## lithium manganese vanadium oxide (LiMnVO4) (space group Cmcm)
PBEsol results
remark: not the ground state
net moment: 0.71 μB/atom

## ordered GaSe0.625Te0.375, two-dimensional crystal
MS2 results
remark: doubtful
ionization energy: 5.72 eV

## In3SbP2 (space group I-4m2)
r2SCAN results
remark: doubtful: the cell and its end members may not have kept one structure
energy of mixing from InSb and InP in the F-43m structure: 45.95 meV/atom

## β-N4Sn3(0001) slab, 8.7 Å film
PET-OMat-S (machine-learned potential) results
surface energy: 1.52 J/m2

## Pt-Sn compound PtSn4 (space group Ccce), (0 0 1) facet, 12.7 Å film
PET-OMat-S (machine-learned potential) results
surface energy: 0.55 J/m2

## lead telluride (PbTe), (001)-cut slab, about 10 Å thick, with Cd for the outermost Pb
PBEsol results
theoretical band gap: 0.00 eV

## thallium oxide (Tl2O) (space group R-3m)
rev-vdW-DF2 results
volume: 23.3 Å³/atom
measured: volume = 22.51 Å³/atom (diffraction)

## CdI2-type Cl2Mg
LDA results
theoretical smallest direct gap: 5.183 eV
measured: Cl2Mg (R-3m): band gap = 7.5 eV (estimated from Cl K X-ray emission and absorption spectra)